Formula; Space group; Case; Functional; Remark; Result; observed
rhombohedral ZnSnSe3; R-3, #148; -; PBEsol; without LO-TO splitting; top optical phonon 242 cm-1; -
rhombohedral Pb2Zn2SSe3; R3m, #160; -; SG4; -; mean electron mass 0.59 m_e; -
monoclinic MgIn; C2/m, #12; -; MS0; -; energy of formation -0.13 eV/atom; -
rhombohedral Mo6Al7; R-3m, #166; [0001] axis strained uniaxially by -1%; r²SCAN+D3(BJ); -; volume 14.5 Å³/atom; -
orthorhombic Co2PtCu; Pmmm, #47; -; PBEsol; -; energy of formation 0.04 eV/atom; -
Ti4GaC2O; P-6m2; -; PBEsol; -; lowest optical phonon at the zone centre (negative if imaginary) 107.5 cm⁻¹; -
cubic HfAgZn2; Fm-3m, #225; constrained to the LaAgZn2 lattice; WC; -; "density of states within about 0.2 eV of the Fermi level 0.529 states/eV per atom; mean Fermi velocity 5.368 10⁵ m/s"; -
cubic CuZrF6; Fm-3m; -; rev-vdW-DF2; -; volume 16.4 Å³/atom; -
SnPb5SeTe5; Cm; -; PET-OMAD-S (machine-learned potential); -; energy of formation -0.38 eV/atom; -
trigonal Pb2H3I; P-3m1, #164; -; PET-OMat-S (machine-learned potential); -; energy of formation 0.16 eV/atom; -
SrLuFe2O5; P4/mmm; -; N12; -; "density of states within about 0.2 eV of the Fermi level 0.572 states/eV per atom; spin polarisation near the Fermi level -48.12 %; largest spin moment on one atom 2.533 μB"; -
orthorhombic La2Fe4AsPN2; Amm2, #38; FM state; HSE06; doubtful: it relaxed to a cell whose proportions differ from the given one's by over 8%; volume 15.7 Å³/atom; -
orthorhombic Ga2AlPAs2; Imm2, #44; -; AK13; -; hole mass (harmonic mean over directions) 0.284 m_e; -
orthorhombic MnCo2Ni4Pt; Fmm2, #42; -; v2-sregTM; -; net moment 1.27 μB/atom; -
hexagonal In2Bi3Sb; P-6m2, #187; [0001] axis strained uniaxially by -1.5%; PET-MAD-S 1.6 (machine-learned potential); -; volume 30.0 Å³/atom; -
orthorhombic WVTe4; Cmm2, #35; -; r²SCAN+rVV10; -; volume 25.9 Å³/atom; -
FrAg2CuS2; C2/m; -; HSE06; -; "density 4.725 g/cm³; mean distance to the nearest neighbour 2.507 Å; lattice constant a 9.847 Å; lattice constant b 6.012 Å; lattice constant c 6.728 Å; β of the conventional cell 91.72 °"; -
Sn6N6TeS2; P-31m; -; PBEsol; -; energy of formation 0.21 eV/atom; -
hexagonal Sc6CuTeSe; P-62m, #189; -; LDA; doubtful: it includes the strain energy of another functional's geometry; energy relative to the P-6 order 1.542 meV/atom; -
tetragonal CoNi2Li; P4/mmm, #123; constrained to the CoNi2Zn lattice; PBEsol; -; net moment 0.65 μB/atom; -
cubic Mo3IrN; Pm-3m, #221; constrained to the Cr3IrN lattice; PBEsol; -; "mean distance to the nearest neighbour 2.041 Å; mean distance from the Mo site to its 2 nearest neighbours 1.885 Å"; -
orthorhombic CaCdZnSe3; Imm2, #44; -; PBEsol; -; volume 28.0 Å³/atom; -
rhombohedral Hf6PtSn; R-3, #148; -; PET-MAD-S 1.6 (machine-learned potential); -; volume 20.4 Å³/atom; -
trigonal Pb3Mg3SSe5; P3m1, #156; +4.5% [0001]/[1-100] shear strain; revPBE0; -; computed smallest direct gap 2.051 eV; -
rhombohedral Ni2CuIn4; R-3m, #166; -; MACE-MPA-0 (machine-learned potential); -; lowest optical phonon at the zone centre (negative if imaginary) 66.03 cm⁻¹; -
orthorhombic scandium(III) telluride; Fddd, #70; -; PBEsol; -; volume 28.6 Å³/atom; volume = 29.41 Å³/atom (298 K, diffraction)
tetragonal TaZrTi2O8; P422, #89; -; SevenNet-l3i5 (machine-learned potential); -; lowest optical phonon at the zone centre (negative if imaginary) -83.46 cm⁻¹; -
orthorhombic TaRh; Cmmm, #65; -; LDA; doubtful: the average over energy may be far from the value at the Fermi level itself, and can even change the other way; density of states within about 0.2 eV of the Fermi level 0.838 states/eV per atom; -
orthorhombic MgHgZn2Te4; Amm2, #38; -; PET-MAD-S 1.6 (machine-learned potential); -; bulk modulus 42 GPa; -
Al5Ga3Sb4As4; Cm; -; CAM-B3LYP; -; computed band gap 2.98 eV; -
tetragonal Ti5Pd; P4/mmm, #123; [001] axis strained uniaxially by +0.8%; vdW-DF3-opt2; -; density of states within about 0.2 eV of the Fermi level 1.285 states/eV per atom; -
cubic WIrCoCu; F-43m, #216; pressurized to 4 GPa; HSE06; -; "density of states within about 0.2 eV of the Fermi level 0.420 states/eV per atom; spin polarisation near the Fermi level 70.45 %; largest spin moment on one atom 1.683 μB"; -